Computed values

Task: estimate the diffusion Monte Carlo on cohesion (with LDA's fixed nodes) result for orthorhombic Cs2As3 (Fmmm).
Answer: E_coh (DMC) 2.52 eV per atom

Q: What does r2SCAN meta-GGA give for C49 HfSi2 (Cmcm) (ISPIN = 1)?
A: The ΔHf is -0.56 eV per atom.

Q: What does r²SCAN+rVV10 give for monoclinic BeAl2Ge2As4 (Pc)?
A: The magnetization M is 0.00 μB/atom.

Task: estimate the r2SCAN meta-GGA result for orthorhombic TaNb3N6 (Pmc2_1).
Answer: magnetization M 0.00 μB/atom

Task: estimate the r2SCAN meta-GGA result for orthorhombic Mo7C2 (Cmc2_1).
Answer: average volume per atom 13.6 Å^3/atom

Task: estimate the r2SCAN meta-GGA result for the cubic TeO3(110) surface (Fd-3m) (remark: may be polar).
Answer: E_surf 1.00 J/m^2

Q: What does r2SCAN meta-GGA give for Sr2AgF7 (P21/c)?
A: The magnetization M is 0.00 μB/atom.

Q: What does r2SCAN meta-GGA give for the tetragonal Mn4CoGe(100) surface (P4_2/mmc) (remark: perhaps lowered by a distortion)?
A: The E_surf is 1.46 J/m^2.

Q: What does r2SCAN meta-GGA give for tetragonal Cs2CuF6 (I4/mmm) (remark: the magnetic order is undecided)?
A: The magnetization M is 0.11 μB/atom.

Q: What does G0W0@r²SCAN give for cubic Zn4B6O13 (I-43m)?
A: The theoretical difference between the direct and fundamental G0W0 band gaps without excitonic effects is 0.19 eV.

Q: What does r2SCAN meta-GGA give for monoclinic BaNi3Se4 (P2_1/c) (remark: the magnetic order is undecided)?
A: The magnetization M is 0.06 μB/atom.

Task: estimate the r2SCAN meta-GGA result for orthorhombic Co2CuGe2 (Pmma).
Answer: average volume per atom 12.6 Å^3/atom

Task: estimate the HSE06 hybrid DFT result for NaMnMoO4F (C2/c).
Answer: theoretical E_gap 3.24 eV

Q: What does r2SCAN meta-GGA give for tetragonal Ta2N (I4_1/amd)?
A: The magnetization M is 0.00 μB/atom.

Q: What does r2SCAN meta-GGA give for the monoclinic Sc2Nb3Mn9Al(100) surface (C2)?
A: The E_surf is 1.83 J/m^2.

Q: What does r²SCAN+U give for monoclinic MnCrSiO4 (P2_1/c)?
A: The magnetization M is 0.00 μB/atom.

Q: What does r²SCAN+U+rVV10 give for tetragonal CsMo2Br7 (I4_1/amd)?
A: The D_calc is 4.81 g/cc and the E_compound − E_competing phases is 69 meV/atom.

Task: estimate the SCAN result for antifluorite Na2O.
Answer: average volume per atom 13.7 Å^3/atom
In the lab, Na2O (Fm-3m) shows a volume of 14.25 Å³/atom (diffraction).

Task: estimate the r2SCAN meta-GGA result for LaPd6Si3 (Pnma).
Answer: ΔHf -0.78 eV per atom

Q: What does r2SCAN meta-GGA give for tetragonal U4Co4GaAl (P4/m)?
A: The highest magnetic moment on any atom is 1.62 Bohr magnetons, the magnetization is 0.42 T and the magnitude of the spin polarisation P at the Fermi energy is 12 %.

Q: What does r²SCAN+rVV10 give for tetragonal MnCuZnP2 (P4_2/nmc)?
A: The magnetization M is 0.00 μB/atom.

Task: estimate the r²SCAN+U result for orthorhombic NaFe2SbO6 (Pbcm).
Answer: G-modulus 68 GPa and modulus of elasticity in tension 177 GPa

Task: estimate the r2SCAN meta-GGA result for orthorhombic LiBe3BO5 (Pmn2_1).
Answer: incompressibility 205 GPa

Q: What does r2SCAN meta-GGA give for monoclinic CaCoCrVSe6 (Cm) (remark: the magnetic order is undecided)?
A: The magnetization M is 0.44 μB/atom.